compound & symmetry & system & functional & remark & cell volume per atom [Å³/atom] & experiment \\
\hline
Co$_{4}$HfMo & #216 & - & DFT-r2SCAN & - & 12.4 & - \\
Hg$_{3}$Pb$_{3}$Se$_{5}$Te & #156 & - & DFT-r2SCAN & - & 35.4 & - \\
alpha-stannous sulfide & - & -2.25% biaxial strain parallel to (001) & DFT-PBEsol & doubtful: it relaxed to a cell whose proportions differ from the given one's by over 8% & 23.1 & unstrained SnS (Pnma): volume 24.54 Å³/atom (diffraction) \\
Pb3Sn2S3Se2 & R3m & - & DFT-HSE06 & - & 26.8 & - \\
Nb8TeS3 & I4mm & - & r2SCAN+rVV10+SOC & - & 18.9 & - \\
rock-salt tantalum(IV) carbide & - & +1.6% biaxial strain parallel to (110) & DFT-r2SCAN & - & 11.3 & unstrained TaC (Fm-3m): volume 11.04 Å³/atom (diffraction) \\
Ga3AlP4 & P-4m2 & - & optB88-vdW & - & 20.8 & - \\
Fe2CoPtNi2 & P4mm & -2.4% biaxial strain in the (110) plane & DFT-HSE06 & doubtful: it relaxed to a cell whose proportions differ from the given one's by over 8% & 12.4 & - \\
AlCo$_{2}$Mn & #225 & - & r2SCAN+rVV10 & - & 11.2 & - \\
AlAsIn$_{3}$N$_{2}$P & #1 & - & CHGNet 0.3.0 (machine-learned potential) & - & 19.8 & - \\
Al$_{2}$Co$_{4}$ScTi & #123 & - & BLYP & - & 13.2 & - \\
ScSbO4 & Cmmm & -1% biaxial strain in the (010) plane & DFT-PBEsol & - & 11.7 & - \\
LaAuMgSb2 & P3m1 & - & DFT-HSE06 & - & 29.9 & - \\
Ni$_{2}$RhSc$_{3}$ & #123 & - & DFT-HSE06 & - & 16.0 & - \\
Al$_{4}$AsIn$_{2}$Sb$_{5}$ & #156 & - & BLYP & - & 32.8 & - \\
AlGaS$_{6}$Zn$_{3}$ & #160 & - & DFT-PBEsol & - & 19.0 & - \\
MgCd2S2Te & P3m1 & +3% biaxial strain in the (0001) plane & DFT-PBEsol & - & 28.0 & - \\
InSbSn & #186 & uniaxial strain ε = -2.4% along [0001] & mBEEF & - & 29.0 & - \\
Pt3CdAg & P2/m & - & DFT-HSE06 & - & 16.1 & - \\
Cs3AuI2 & I4/mmm & - & DFT (LDA) & - & 48.6 & - \\
tantalum disulphide & #166 & - & rev-vdW-DF2 & - & 19.4 & TaS2 (Fmm2): volume 35.06 Å³/atom (diffraction) \\
Al$_{2}$MoTi$_{3}$ & #164 & - & DFT-PBEsol & - & 15.6 & - \\
Mg$_{3}$N$_{6}$W$_{2}$ & #139 & - & SevenNet-l3i5 (machine-learned potential) & - & 12.3 & - \\
WS3 & Imma & - & DFT (LDA) & - & 18.2 & - \\
tetraarsenic triselenide & #166 & - & vdW-DF-cx & - & 23.2 & - \\
BiO$_{2}$SeY & #107 & - & DFT-PBEsol & - & 17.5 & - \\
ordered In$_{0.25}$Ga$_{0.75}$As & #160 & - & DFT (LDA) & - & 23.6 & - \\
BCuHg$_{2}$S$_{4}$ & #82 & - & DFT-HSE06 & - & 19.3 & - \\
AuIrVW & #47 & - & DFT (LDA) & - & 14.4 & - \\
La$_{2}$RhSe & #123 & - & DFT-r2SCAN & - & 27.4 & - \\
AsBi$_{3}$Nb$_{3}$Ta & #25 & uniaxial strain ε = +2.4% along [010] & DFT-r2SCAN & - & 21.8 & - \\
Ag3BiS4 & I-42m & - & DFT-r2SCAN & - & 24.9 & - \\